First-principles data

CaCoTe2O8 in Cmmm was studied in r²SCAN+U, where its V/N equals 12.3 Å³/atom.
Within r²SCAN, Ba2TiPoO6 in Fm-3m is found to have a nearest-neighbour Ti–O distance of 1.97 Å, a nearest-neighbour Po–O distance of 2.22 Å and a nearest-neighbour Ba–O distance of 2.97 Å.
BaRh2Ge2 in Fddd was studied in r²SCAN, where its product of resistivity and electron mean free path along the least favourable axis equals 34.0 ×10⁻¹⁶ Ω m².
FeRhSb4 in P-1 was studied in r²SCAN, where its ΔHf equals -0.21 eV atom⁻¹.
Within r²SCAN+U+rVV10, C4H6Mn2O6 in P21/c is found to have a C11 of 67.3 GPa, a C12 of 41.7 GPa, a C13 of 19.7 GPa, a C22 of 80.8 GPa, a C23 of 27.6 GPa and a C33 of 59.8 GPa.
NdIrIn2 in Cmcm was studied in r²SCAN, where its V/N equals 22.8 Å³/atom.
Within r²SCAN, Ta3Nb4Co6 in R-3m is found to have an average Ta Bader charge of 0.55 e, an average Nb Bader charge of 0.73 e and an average Co Bader charge of -0.76 e.
When CuSeO3 (P21/c) is measured, the Néel temperature is 8 K (by magnetic susceptibility, on a single crystal). CuSeO3 (copper selenite) in P2_1/c was studied in r²SCAN+U, where its Neel temperature equals 13 K, its magnetic transition temperature (MFA) equals 57 K, its Weiss constant θ equals -14 K, its spin-wave bandwidth equals 30 meV, its maximum magnon velocity v_max equals 5.5 km/s and its smallest spin wave velocity equals 1.7 km/s.
Y6Co2Sn in Immm was studied in r²SCAN, where its average Y Bader charge equals 1.08 e, its average Co Bader charge equals -2.04 e and its average Sn Bader charge equals -2.40 e.
Within r²SCAN shifted to the HSE06 gap, Cs3La(AsO4)2 in P-3m1 is found to have a refractive index for 589 nm light polarised normal to the c axis of 1.73 and a refractive index at 589 nm for light polarized along c of 1.72.
Within r²SCAN+rVV10, CaPt2Bi2 in P21/m is found to have a bare Drude plasma energy of 3.93 eV, a smallest eigenvalue of the unscreened plasma frequency tensor of 2.34 eV, a lowest plasmon energy of 11.63 eV, a localized surface plasmon resonance quality factor −ε1/ε2 at 633 nm of 0.13, a percentage of solar radiation absorbed by an opaque slab of 44 % and a visible light transmission (VLT) through a 10 nm film of 32 %.
Within HSE, Y2GeO5 (yttrium oxyorthogermanate) in C2/c is found to have a computed minimum direct band gap of 5.86 eV and a computed band gap with SOC of 5.86 eV.
Within r²SCAN+U shifted to the HSE06 gap, WSb3(PO4)6 in R3 is found to have a n(0) of 1.88, a high-frequency dielectric constant of 3.54, a real refractive index (589 nm) of 1.72, an optical anisotropy Δn in the long-wavelength limit of 0.018, a double refraction for 589 nm light of 0.044 and an E_onset (direct absorption, α = 1/μm) of 1.63 eV.
Within r²SCAN+rVV10, Ba3LaY2Te6 in C2/m is found to have a free-carrier plasma frequency of 3.51 eV, a r.m.s. Fermi speed of 5.97 ×10⁵ m/s, a λ × ρ0 of 24.8 ×10⁻¹⁶ Ω m², a min. plasma freq. of 3.25 eV, a maximum Drude plasma frequency of 3.63 eV and a ρ0λ along the best axis of 23.0 ×10⁻¹⁶ Ω m².
SrAlSn3 in C2/m was studied in r²SCAN, where its free-carrier plasma frequency equals 4.45 eV, its r.m.s. Fermi speed equals 7.66 ×10⁵ m/s, its λ × ρ0 equals 20.9 ×10⁻¹⁶ Ω m², its min. plasma freq. equals 2.28 eV, its maximum Drude plasma frequency equals 6.37 eV and its ρ0λ along the best axis equals 11.3 ×10⁻¹⁶ Ω m².
Ca3Au4Ga7 in C2/m was studied in r²SCAN, where its C44 equals 33.7 GPa, its C55 equals 24.6 GPa, its C66 equals 27.7 GPa, its C15 equals 5.8 GPa, its C25 equals -17.1 GPa and its C35 equals 1.7 GPa.